CuS₂ in Pa3̄, nickel replacing copper, 1 in every 8 substituted; GGA-PBE; near-Fermi-level density of states (DOS, window half-width ≈ 0.4 eV): 0.483 states/eV per atom
HfZrTi₂N₄ in I4̄m2, neutral vacant titanium site (site 1 of 2), supercell size: 32 atoms, reference: pure elements; PET-MAD-S 1.6 (machine-learned potential); formation enthalpy: 2.42 eV
Heusler MnCo₂Si; r²SCAN; near-Fermi-level density of states (DOS, window half-width ≈ 0.4 eV): 0.269 states/eV per atom; near-EF spin polarization: 95.76 %; largest local spin magnetic moment μ_spin: 3.023 μB [experimental value: ordered moment = 3.6 μB (L21, for Mn)]
MnPtTe₂ in P3̄m1; GGA-PBE; net spin moment: 0.92 μB/atom
monoclinic InSe in C2/m; rev-vdW-DF2; volume: 26.9 Å^3/atom
BiPd(101̄0) slab in P6₃/mmc, 14.7 Å thick film; GGA-PBE (remark: doubtful: it includes the strain energy of another functional's geometry); specific surface energy: 0.66 J/m²
HgSnCO(112̄0) slab in R3m, 10.9 Å thick film; r2SCANh; valence band maximum below the vacuum level: 5.76 eV
HgZnSSe(112̄0) slab in P3m1, 4.0 Å thick film; rSCAN; valence band maximum below the vacuum level: 6.02 eV
TiSi₃O₈ in Immm; GGA-PBE (remark: doubtful: it includes the strain energy of another functional's geometry); enthalpy of formation: -2.57 eV/atom
TaPbS₂ in P6₃/mmc, niobium replacing tantalum, Nb doping level: 12.5%; GGA-PBEsol (remark: doubtful: differences from other cells or methods may come from unequal k-meshes, smearings or other settings); near-Fermi-level density of states (DOS, window half-width ≈ 0.4 eV): 0.329 states/eV per atom
ordered GeS₀.₅Se₀.₅ in P2₁/m, freestanding sheet, 1-layer; HSE06@PBE; calculated energy band gap: 1.72 eV [experimental value: bulk GeS0.5Se0.5 (alloy, Pnma): band gap = 1.28 eV (optical absorption)]
Rb₅H₄Cl(001) slab in I4/mmm, 12.4 Å thick film; PBE+D3(BJ); valence band maximum below the vacuum level: 3.59 eV
PdS in P4₂/mmc; r²SCAN; shear modulus (VRH average): 21.46 GPa; Hill-averaged Young's modulus: 60.51 GPa; C11: 159.2 GPa; C12: 48.00 GPa; C13: 102.6 GPa; C33: 246.8 GPa
LiB₄Ge in Pmmm; DFT-LDA; near-Fermi-level density of states (DOS, window half-width ≈ 0.4 eV): 0.265 states/eV per atom
LaFe₂Si₂(100) slab in I4/mmm, 8.1 Å thick film; PET-OMat-S (machine-learned potential); specific surface energy: 1.78 J/m²
GdCoNi₄ in Cmmm; r²SCAN; net spin moment: 1.71 μB/atom
BiSbSeTe₂ in R3m, freestanding sheet, 1-layer; PBE+D3(BJ) (remark: doubtful); electron affinity: 4.38 eV
Sc3InGa2N6 in Cm, neutral In-on-Sc antisite (site 2 of 3), 24-atom cell, from the pure elements; rev-vdW-DF2 (remark: doubtful: it includes the strain energy of another functional's geometry); formation enthalpy: 4.90 eV
CdSb-type ZnSb(010) slab, 3.8 Å thick film; GGA-PBEsol; electron affinity: 3.72 eV
4H-Ge(0001) slab, H-terminated 13.3 Å slab; LAK; calculated minimum direct energy gap: 0.689 eV
ordered W₀.₅Mo₀.₅, slab model of the (100) surface, with a thickness of about 8 Å; GGA-PBE; calculated energy band gap: 0.00 eV
VTaC₂(101̄0) slab in R3̄m, 4.4 Å thick film; MACE-MPA-0 (machine-learned potential); specific surface energy: 3.03 J/m²
Ga₆PN₅ in P31m; GGA-PBE; enthalpy of formation: -0.34 eV/atom
Hf2ZrTiO8 in P1; MACE-MPA-0 (machine-learned potential); volume: 11.6 Å^3/atom